Mo5Ta (space group C2/m) by WC → calculated band gap 0.00 eV
Cu3SbSe4 (space group I-42m) by DFT-HSE06 (remark: doubtful) → calculated band gap 0.26 eV; vs measured: band gap 0.29 eV (roughly, a direct gap, at room temperature, by diffuse reflectance, on a polycrystal)
AuYSe2 (space group R-3m) by DFT-HSE06 → calculated band gap 2.44 eV
YAg2KCl6 (space group R-3) by DFT-HSE06 → calculated band gap 4.73 eV
HgGe2Sn2Te5 (space group Imm2) by v2-sregTM → calculated band gap 0.00 eV
NaHgTe (space group C2/m) by DD-PBE0 → calculated band gap 1.71 eV
SnAlCuTe4 (space group I-4) by evGW@r²SCAN → calculated band gap 1.11 eV
BeMgCsF5 (space group P1) by DFT-HSE06 → calculated band gap 8.22 eV